Calculated properties

In4ZnCdSe4S4 (space group Pm)
functional: HSE
calculated minimum vertical gap between the valence and conduction bands: 1.66 eV

Sr2WO5 (space group Pnma)
functional: r2SCANh
calculated minimum vertical gap between the valence and conduction bands: 4.21 eV
calculated band gap with SOC: 4.16 eV
D_calc: 6.70 g/cm³
energy above the convex hull of competing phases: 13 meV atom⁻¹
measured: Sr2WO5 (Pna21): band gap 4.0 eV (powder, UV-vis diffuse reflectance)

SnHf6O13 (space group P-1)
functional: HSE
calculated minimum vertical gap between the valence and conduction bands: 3.39 eV

AgAlTe2 (space group I-42d)
functional: HSE
calculated minimum vertical gap between the valence and conduction bands: 2.12 eV
measured: band gap 2.2 eV (chalcopyrite)

Ni3ZnLi2O8 (space group P213)
functional: HSE
calculated minimum vertical gap between the valence and conduction bands: 2.79 eV

Mg3Te2Se (space group Cmc21)
functional: HSE
calculated minimum vertical gap between the valence and conduction bands: 3.37 eV
calculated band gap with SOC: 3.14 eV

Na2HfB2O6 (space group R-3)
functional: HSE
calculated minimum vertical gap between the valence and conduction bands: 6.94 eV

LiMgOF (space group P4/mmm)
functional: HSEsol
calculated minimum vertical gap between the valence and conduction bands: 7.36 eV
D_calc: 3.20 g/cm³
energy above the convex hull of competing phases: 61 meV atom⁻¹

half-Heusler TaFeSb (space group F-43m)
functional: HSE
calculated minimum vertical gap between the valence and conduction bands: 2.44 eV

SrSbH2TeO7F (space group P21/c)
functional: HSE
calculated minimum vertical gap between the valence and conduction bands: 4.35 eV

GaCaSrPN4 (space group I-4)
functional: HSE
calculated minimum vertical gap between the valence and conduction bands: 5.13 eV
calculated band gap with SOC: 4.85 eV
D_calc: 4.58 g/cm³
energy above the convex hull of competing phases: 68 meV atom⁻¹

BeHgF4 (space group P21/c)
functional: HSE
calculated minimum vertical gap between the valence and conduction bands: 4.76 eV
calculated band gap with SOC: 4.50 eV

VRb2Se3 (space group Fmmm)
functional: HSE
calculated minimum vertical gap between the valence and conduction bands: 2.31 eV
calculated band gap with SOC: 2.19 eV

scheelite WSrO4
functional: HSE
calculated minimum vertical gap between the valence and conduction bands: 6.07 eV

BiNaSe2 (space group R-3m)
functional: HSE
calculated minimum vertical gap between the valence and conduction bands: 1.81 eV

Sr2P2S6 (space group P21/c)
functional: r2SCAN+rVV10
calculated minimum vertical gap between the valence and conduction bands: 3.50 eV

AgZn2AlTe4 (space group I-42m)
functional: HSE
calculated minimum vertical gap between the valence and conduction bands: 2.08 eV
calculated band gap with SOC: 1.83 eV

BeNaSb (space group P63/mmc)
functional: HSE
calculated minimum vertical gap between the valence and conduction bands: 2.13 eV

chalcopyrite GaAgS2
functional: HSE
calculated minimum vertical gap between the valence and conduction bands: 2.25 eV
calculated band gap with SOC: 2.24 eV
measured: band gap 2.68 eV (chalcopyrite), band gap 2.64 eV (300 K, direct, absorption)

Th2Te3Se3 (space group Pm)
functional: HSE
calculated minimum vertical gap between the valence and conduction bands: 1.25 eV
calculated band gap with SOC: 0.85 eV

TaAg3F8 (space group P1)
functional: HSE
calculated minimum vertical gap between the valence and conduction bands: 3.99 eV

YHfTaO6 (space group Pna21)
functional: HSE
calculated minimum vertical gap between the valence and conduction bands: 6.08 eV
D_calc: 8.07 g/cm³
energy above the convex hull of competing phases: 18 meV atom⁻¹

Sb2O3 (space group P21/c)
functional: HSE
calculated minimum vertical gap between the valence and conduction bands: 3.79 eV
calculated band gap with SOC: 3.44 eV
measured: Sb2O3 (Fd-3m): optical gap 4.0 eV (roughly, for indirect transitions, at an unstated temperature, by optical measurements); Sb2O3 (Pccn): optical gap 3.32 eV (taking the transition as direct, at an unstated temperature, by diffuse reflectance, on a powder)

GeS2-II
functional: HSE
calculated minimum vertical gap between the valence and conduction bands: 3.84 eV
calculated band gap with SOC: 3.56 eV
measured: GeS2 (amorphous): optical gap 3.07 eV